DFT results

Q: What does DFT-LDA give for NbRuNiCu (Pmmm)?
A: The average volume per atom is 12.7 Å^3/atom.

Q: What does r2SCAN meta-GGA give for Na4BaAs2 (R-3m)?
A: The average volume per atom is 26.9 Å^3/atom.

Task: estimate the PET-OMat-S+D3(BJ) (machine-learned potential) result for K2HgBr2Cl2 (C2/m).
Answer: average volume per atom 31.3 Å^3/atom

Measurements on unstrained TiNiGa (P-62m) find a volume of 14.08 Å³/atom (diffraction).
Task: estimate the MACE-MPA-0 (machine-learned potential) result for TiNiGa (P-62m) (-1% biaxial strain in the (10-10) plane).
Answer: average volume per atom 13.8 Å^3/atom

Q: What does DFT (PBEsol) give for Pb3Zn2HgTe6 (C2/m)?
A: The average volume per atom is 28.5 Å^3/atom.

Experiment gives unstrained SiO2 (P41212) a volume of 14.35 Å³/atom (diffraction).
Task: estimate the DFT (PBEsol) result for low cristobalite (SiO2) (-1% biaxial strain in the (100) plane).
Answer: average volume per atom 14.6 Å^3/atom

Q: What does HISS give for V2Fe (P-3m1)?
A: The average volume per atom is 11.7 Å^3/atom.

Task: estimate the rev-vdW-DF2 result for Ge4SSeTe2 (R3m) (-1% biaxial strain in the (0001) plane).
Answer: average volume per atom 25.3 Å^3/atom

Q: What does PET-MAD-S 1.6 (machine-learned potential) give for In2Ga2Sb3As (P3m1) (+1.5% biaxial strain in the (0001) plane)?
A: The average volume per atom is 31.1 Å^3/atom.

Task: estimate the HSE06 hybrid DFT result for NaICl6 (R-3).
Answer: average volume per atom 29.6 Å^3/atom

Experiment gives unstrained Ni2CuSn (Fm-3m) a volume of 13.05 Å³/atom (diffraction).
Task: estimate the SCAN+rVV10 result for Ni2CuSn (I4/mmm) (+1% biaxial strain in the (001) plane).
Answer: average volume per atom 12.7 Å^3/atom

Q: What does r2SCAN meta-GGA give for NaAuCdSiS2Se2 (P1)?
A: The average volume per atom is 24.5 Å^3/atom.

Task: estimate the optB88-vdW result for ZrTaRu2 (P4/mmm).
Answer: average volume per atom 16.7 Å^3/atom

Q: What does PET-OMat-S (machine-learned potential) give for La2MnO4 (I4/mmm) (remark: not the ground state)?
A: The average volume per atom is 15.2 Å^3/atom.

Task: estimate the AM05 result for SrCaS2 (R-3m).
Answer: average volume per atom 24.8 Å^3/atom

Experimentally, Tl3AsSe3 (R3m) has a volume of 28.50 Å³/atom (diffraction).
Task: estimate the DFT-LDA result for Tl3AsSe3 (R3m).
Answer: average volume per atom 26.9 Å^3/atom